Computed values

## TaNbSe5 in No. 63, at 2 GPa
r²SCAN results
cell volume per atom: 37.7 Å3/atom

## LuTa3O9 in No. 11, -1.5% biaxial strain in the (100) plane
r²SCAN results
cell volume per atom: 12.0 Å3/atom

## SiFe2Al in No. 225
GGA-PBEsol results
cell volume per atom: 10.7 Å3/atom

## Ga8N5P3 in No. 156
GGA-PBE results
cell volume per atom: 14.9 Å3/atom

## SnO2 in No. 70
r²SCAN results
cell volume per atom: 23.0 Å3/atom
measured: SnO2 (P42/mnm): volume = 11.92 Å³/atom (diffraction)

## HfNbS4 in No. 115
MACE-MPA-0 (machine-learned potential) results
cell volume per atom: 19.5 Å3/atom

## Cr4ZrMo3N8 in No. 8
PET-OMat-S (machine-learned potential) results
cell volume per atom: 9.5 Å3/atom

## ScZnAlC2 in No. 115, at 4 GPa
GGA-PBEsol results
cell volume per atom: 12.8 Å3/atom

## MgCdZn2O4 in No. 156, +1.5% uniaxial strain along [11-20]
GGA-PBEsol results
cell volume per atom: 12.9 Å3/atom

## Sc3GaO6 in R3, at 8 GPa
LDA results
cell volume per atom: 10.4 Å3/atom

## MoN in P63/mmc, +1% biaxial strain in the (0001) plane
PBE+rVV10L results
cell volume per atom: 10.2 Å3/atom
measured: unstrained MoN (P63mc): volume = 10.01 Å³/atom (diffraction)

## Sc6InN7 in No. 166
GGA-PBE results
cell volume per atom: 11.7 Å3/atom

## HfZrSi2 in No. 14, -1.5% uniaxial strain along [001]
GGA-PBEsol results
cell volume per atom: 16.9 Å3/atom

## Ga4Al2SbPAs4 in No. 5, +1% biaxial strain in the (001) plane
GFN1-xTB (tight binding) results
cell volume per atom: 24.0 Å3/atom

## Mg2AsI in No. 156, -0.75% biaxial strain in the (10-10) plane
PET-OMat-S (machine-learned potential) results
cell volume per atom: 27.0 Å3/atom

## CaMg2Sb2 in No. 164
PBE+D3(BJ) results
cell volume per atom: 27.3 Å3/atom
measured: volume = 28.51 Å³/atom (diffraction)